Calculated properties

- K3B6O10Br [R3m]: optB86b-vdW lattice constant a 10.148 Å, lattice constant c 8.803 Å [experiment: a = 10.125, c = 8.869 Å (296 K, diffraction)]
- Ni2NbSn [Fm-3m, #225]: r2SCAN+D3 longitudinal speed of sound 5.25 km/s, transverse speed of sound 2.29 km/s, Debye temperature 308 K [experiment: Debye temperature 206 K (Heusler)]